| Formula | Space group | Case | Theory | Remark | Result | experiment |
|---|---|---|---|---|---|---|
| monoclinic Cd₂Hg₂SeTe₃ | Cm | shear strain of +2.25% between the [100] and [010] directions | RPBE | - | elastic strain energy 0.565 meV atom⁻¹; shear stress σ_s 0.229 GPa | - |
| EuIr3Ga2 | P6/mmm | - | PBE+U | - | net spin moment 1.2 μB/atom | - |
| orthorhombic LiSr₂Ge₃ | Pnnm | under uniaxial strain of -3% in the [010] direction | DFT-PBEsol | - | theoretical E_gap 0.0 eV | - |
| KNaZn2F6 | Fm-3m | - | PBE+D3(BJ) | - | cell volume per atom 13 Å³/atom | - |
| hexagonal CsSr₂AsCl₂ | P6̄m2 | - | MACE-MPA-0 (machine-learned potential) | - | bulk modulus 19 GPa | - |
| α-gallium oxide | - | (0001) biaxial strain, ε = +2% | PET-OMat-S (machine-learned potential) | - | elastic strain energy 10.22 meV atom⁻¹; mean in-plane stress σ_∥ (positive = tensile) 7.898 GPa | - |
| In₄Ga₂Se₅S | - | two-dimensional (2D) nanosheet, biaxially strained in plane by +1.5% | PBE0@PBE | - | theoretical E_g^dir 3.011 eV | - |
| wurtzite InP | P63mc | at 0.5 GPa | rSCAN | - | theoretical E_g^dir 1.124 eV | InP (P63mc): band gap 1.42 eV (nanostructure, 300 K, photoluminescence) |
| cubic Ru₃SnC | Pm3̄m | lattice parameters set to Mn₃SnC values | DFT-PBEsol | - | N(E) within ~0.2 eV of E_F 0.252 states/eV per atom | - |
| orthorhombic Ga₂AlPAs₂ | Imm2 | under uniaxial strain of +2.4% in the [001] direction | DFT (LDA) | - | elastic strain energy 3.276 meV atom⁻¹; uniaxial stress (tension positive) 2.083 GPa | - |
| spinel Sc₂MnSe₄ | - | - | DFT-PBE | - | ΔE_f -1.4 eV/atom | - |
| triclinic AgHZnP₂O₇ | P1̄ | - | MACE-MPA-0 (machine-learned potential) | - | cell volume per atom 12 Å³/atom | - |
| hexagonal Sr₂CaCr₆O₁₂ | P6̄ | - | PBE+U | - | largest atomic spin magnetic moment 2.990 μB | - |
| Sc₂P₂SeS₃Te₂ | - | two-dimensional (2D) nanosheet | DFT-PBEsol | doubtful: the result may have an error that comes from the set-up or the analysis | mean distance between the P site and its first-shell neighbors 2.656 angstrom | - |
| hexagonal RbCa₄AsO₃ | P6̄m2 | - | DFT-r2SCAN | - | electron effective mass m* 0.41 m_0 | - |
| trigonal TaW₂MoS₈ | P3m1 | - | GFN1-xTB (tight binding) | doubtful: it relaxed to a cell whose proportions differ from the given one's by over 8% | bulk modulus 60 GPa | - |
| monoclinic PtNi₃Si₄ | Pm | (010) biaxial strain, ε = -1.2% | MACE-MPA-0 (machine-learned potential) | - | cell volume per atom 13 Å³/atom | - |
| orthorhombic PZT 50/50 (Pb₂ZrTiO₆) | Amm2 | at a pressure of 5 GPa | DFT-PBEsol | - | lattice parameter a 3.988 angstrom; cell length b 7.947 angstrom; unit-cell edge length c 8.176 angstrom; D_calc 8.325 g cm⁻³; mean NN distance 2.040 angstrom; shortest Zr–neighbor distance in the first coordination shell 1.977 angstrom | - |
| monoclinic ScGa₂Y₃N₆ | C2/m | - | DFT-PBEsol | - | m_h* (harmonic average over directions) 0.452 m_0; Hill-averaged shear modulus G_H 68.66 GPa; E_VRH 183.0 GPa; Poisson's ratio (Hill) 0.333; v_L (polycrystal) 6.718 km/s | - |
| wurtzite AlAs | P63mc | +3% biaxial strain in the (0001) plane | GW (G0W0 from LDA) | - | theoretical E_gap 1.6 eV | unstrained AlAs (phase not stated): band gap 2.22 eV (77 K, indirect, excitonic gap, photoluminescence) |
| PbCrO3 | Pm-3m | - | DFT-PBE | not the ground state | theoretical E_gap 0.0 eV | - |
| hexagonal indium(III) bromide (InBr₃) | P6₃/m | - | DFT-r2SCAN | - | D_calc 4.085 g cm⁻³; mean NN distance 2.733 angstrom; lattice parameter a 9.594 angstrom; unit-cell edge length c 3.616 angstrom; average of the 9 shortest interatomic distances from the In site 3.098 angstrom | InBr3 (C2/m): density 4.74 g/cm³ (298 K) |
| wurtzite CdSe | P63mc | - | PET-OMat-S (machine-learned potential) | - | cell volume per atom 30 Å³/atom | volume 28.05 Å³/atom (diffraction) |
| orthorhombic SnSi₃ | Fmm2 | under uniaxial strain of +1% in the [001] direction | PET-MAD-S 1.6 (machine-learned potential) | - | min. optical phonon freq. at Γ (imag. as negative) 112.9 1/cm | - |